Computed values

ordered Mg0.75Zn0.25O in Pm-3m, neutral interstitial H atom (H_i), 32-atom cell by mBJ (remark: doubtful) → total magnetization of the cell 0.999 μ_B
Ga2AlP2As in P3m1, (11-20) surface, 5.9 Å film by PBE → γ_surf 0.77 J m⁻²
CuSn4 (010) in Ccce, 6.0 Å film by PET-OMAD-S (machine-learned potential) → γ_surf 0.31 J m⁻²
LaTaO4 in P2/c by PBE → mean atomic volume 14.1 Å³ per atom [lab value: LaTaO4 (Cmc21): volume 13.72 Å³/atom (diffraction)]